We ran HSEsol on rock-salt strontium oxide (space group Fm3̄m) and found that its atomic volume is 16.6 Å³/atom. Experimentally, it has a volume of 14.99 Å³/atom (diffraction). We ran r²SCAN+rVV10 on La₅Ni₃Ga₂Si₃IF (space group R3m) (remark: the magnetic order is undecided) and found that its maximum on-site magnetic moment is 0.12 μB, its J_s is 0.01 T, its absolute value of the spin polarization at E_F is 19 % and its energy of the lowest non-ferromagnetic order relative to the ferromagnetic state is 0.0 meV per magnetic atom. When RbBa₂AgHg₂Se₂S₂F₂ (space group C2/m) is calculated with r²SCAN, the crystallographic density D_x is 6.20 g/cc, the energy above the convex hull of competing phases is 43 meV per atom and the crystal binding energy relative to isolated atoms is 3.52 eV per atom. We ran HSE06 with spin-orbit coupling on β-mercury sulfide and found that its HSE06 direct–fundamental gap difference including SOC is 0.00 eV and its SOC-induced band gap narrowing (HSE06) is 0.05 eV. When Ni4Pt4Cu3In4Sn4 (space group Amm2) is calculated with r²SCAN, the elastic shear modulus is 54 GPa and the Young's modulus of elasticity is 144 GPa. We ran r²SCAN on ZrMo₃Co₃NiSi₄ (space group P1) and found that its atomic volume is 12.6 Å³/atom. We ran r²SCAN on mercury telluride (space group P3₂21) and found that its splitting between the top two valence bands at the VBM is 0.26 eV. We ran r²SCAN+rVV10 on a SnICl(1 1 0) slab (space group Pca2₁) and found that its surface formation energy is 0.17 J/m^2. We ran r²SCAN+rVV10 on BiHf₇Si₇BO₃₂ (space group P4̄2m) and found that its enthalpy of formation is -3.27 eV per atom. When hexagonal lithium peroxide (space group P6₃/mmc) is calculated with HSE06, the net spin moment is 0.00 μ_B/atom. When Ag₈In₇CmTe₁₂Se₄ (space group P1) is calculated with r²SCAN+rVV10, the incompressibility is 42 GPa. We ran r²SCAN on a V₃Ni₁₀Si(0 0 1) slab (space group C2/m) and found that its workfunction is 4.94 eV. When ordered Ga₀.₂₅Al₀.₇₅As (space group P6₃mc) is calculated with HSE06, the theoretical smallest direct band-gap energy E_g,dir is 1.87 eV, the crystallographic density D_x is 4.07 g/cc and the energy above the convex hull of competing phases is 9 meV per atom. In experiments on Ga0.25Al0.75As (alloy, F-43m), the smallest direct gap is 2.42 eV (300 K, Schottky barrier photoresponse). We ran r²SCAN on Ga₂GeO₅ (space group C2/c) and found that its net spin moment is 0.00 μ_B/atom. We ran r²SCAN+rVV10, averaged at 300 K on scheelite-type hafnium germanate and found that its average effective mass of holes is 3.32 m₀. We ran r²SCAN on Si₆N₇ (space group P6/m) and found that its incompressibility is 163 GPa. We ran HSE06 on cesium niobate (space group Fd3̄m) and found that its theoretical bandgap is 4.36 eV. We ran r²SCAN on HfTi₂N₂ (space group Immm) and found that its atomic volume is 12.3 Å³/atom. We ran r²SCAN on Cd3(BO3)2 (space group Pnnm) and found that its enthalpy of formation is -1.92 eV per atom. When Nd₁₂ScMg₄₅ (space group R3m) is calculated with r²SCAN (remark: 4f moments left out), the net spin moment is 0.00 μ_B/atom. When Mo₄Sb₂O₁₇ (space group P1̄) is calculated with r²SCAN, the incompressibility is 58 GPa. When a Na₅WSbSe₈(1 1 0) slab (space group Pnc2) is calculated with r²SCAN+rVV10, the surface formation energy is 0.31 J/m^2. We ran DD-RSH-CAM with spin-orbit coupling on RaWS₄ (space group I4₁/acd) and found that its theoretical bandgap is 3.88 eV. We ran HSE06 with spin-orbit coupling on bismuth orthoborate (space group P2₁/c) and found that its theoretical bandgap is 3.95 eV.